Simulation summary

Crystal & Space group & Functional & Formation energy [eV per atom] & observed \\
\hline
Li$_4$Bi$_2$O$_5$ & P-1, No. 2 & DFT-r2SCAN & -1.69 & - \\
Au8Ga & I4/mmm & DFT-r2SCAN & -0.02 & - \\
Bi$_8$HgGe$_7$Se$_{20}$ & P3m1, No. 156 & DFT (LDA) & -0.29 & - \\
MgB$_9$N & R-3m, No. 166 & DFT-r2SCAN & -0.43 & - \\
CsCeS$_2$ & R-3m, No. 166 & DFT-r2SCAN & -2.13 & - \\
K3AlO3 & C2/m & DFT-r2SCAN & -2.18 & - \\
V$_6$Si$_5$ & Ibam, No. 72 & DFT-r2SCAN & -0.57 & formation enthalpy = -557 kJ/mol (give or take 0.021) \\
ZrCu7Al5 & Imm2 & DFT-r2SCAN & -0.33 & - \\
Bi$_4$CdTe$_7$ & P-3m1, No. 164 & r²SCAN+D4 & -0.30 & - \\
Ni$_2$Te$_4$Br & C2/m, No. 12 & r²SCAN+rVV10 & -0.23 & - \\
Au$_2$SiO$_3$ & P2$_1$2$_1$2$_1$, No. 19 & DFT-r2SCAN & -1.34 & - \\
Ca$_5$Ta$_4$O$_{15}$ & P-3c1, No. 165 & DFT-HSE06 & -3.09 & - \\
PtTi$_3$N$_2$ & P6$_3$/mmc, No. 194 & DFT-r2SCAN & -1.59 & - \\
MnSb2O6 & P-31m & r²SCAN+rVV10 & -1.71 & - \\
NiRh3 & P63/mmc & OFR2 & 0.06 & - \\
Sc$_2$Rh$_5$Sb & Pbam, No. 55 & DFT-r2SCAN & -0.86 & - \\